First-principles data

## AuTa (space group P4/nmm), 4 + 4 superlattice
MACE-MPA-0 (machine-learned potential) results
average volume per atom: 17.9 Å^3/atom

## Be₂LiNaSb₂ (space group P3̄m1), +2.4% uniaxial strain along [11-20]
HSE06 results
average volume per atom: 20.1 Å^3/atom

## L12 Mn₃Ge (space group Pm3̄m), +1% biaxial strain in the (001) plane
PET-OMat-S (machine-learned potential) results
average volume per atom: 12.3 Å^3/atom

## PtRu₇ (space group Fmm2)
PBEsol results
average volume per atom: 13.5 Å^3/atom

## Te₂Se (space group R3m)
r²SCAN+rVV10 results
average volume per atom: 31.0 Å^3/atom

## Mo₂RuNb (space group P4/mmm)
r²SCAN results
average volume per atom: 15.6 Å^3/atom

## PbSiC (space group P3̄m1)
r²SCAN results
average volume per atom: 21.5 Å^3/atom

## HgMgS2 (space group P3m1)
PET-OMAD-S (machine-learned potential) results
average volume per atom: 23.9 Å^3/atom

## cubic BAs (space group F4̄3m), -1% biaxial strain in the (110) plane
LDA results
average volume per atom: 13.1 Å^3/atom
experiment: unstrained BAs (F-43m): volume = 13.63 Å³/atom (diffraction)

## B₂Al₃As₅ (space group I4̄m2)
HSE06 results
average volume per atom: 18.9 Å^3/atom

## HfPt2B2 (space group I4/mmm)
BEEF-vdW results
average volume per atom: 12.7 Å^3/atom

## cubic perovskite CaRbBr₃
HSE06 results
average volume per atom: 37.2 Å^3/atom

## PdLaSi (space group P6₃/mmc)
N12 results
average volume per atom: 21.4 Å^3/atom

## A15 AlV₃, -0.75% uniaxial strain along [110]
r²SCAN results
average volume per atom: 13.7 Å^3/atom

## Ba₂STe (space group R3̄m)
PET-MAD-S 1.6 (machine-learned potential) results
average volume per atom: 37.9 Å^3/atom

## FeCaSrBaS₆ (space group F4̄3m)
mBEEF results
average volume per atom: 24.1 Å^3/atom